First-principles data

* AsBa4ITe2 (space group #139): r2SCAN meta-GGA crystallographic density Dx 4.854 g/cm3, average nearest-neighbor distance 3.378 Å, lattice parameter a 6.979 Å, lattice parameter c 14.14 Å, average of the 6 shortest interatomic distances from the As site 3.386 Å
* N2SrZr (space group #166): GGA-PBEsol crystallographic density Dx 6.032 g/cm3, average nearest-neighbor distance 2.351 Å, lattice parameter a 3.347 Å, lattice parameter c 17.61 Å, average of the 6 shortest interatomic distances from the Zr site 2.264 Å [experiment: a = 3.373, c = 17.676 Å (powder X-ray diffraction)]
* AgInSe2 (space group #31): GGA-PBEsol E_form -0.3 eV per atom [experiment: AgInSe2 (I-42d): formation enthalpy = -241.8 kJ/mol]
* AgNbNi4 (space group #216): r2SCAN meta-GGA volume 12 Å^3/atom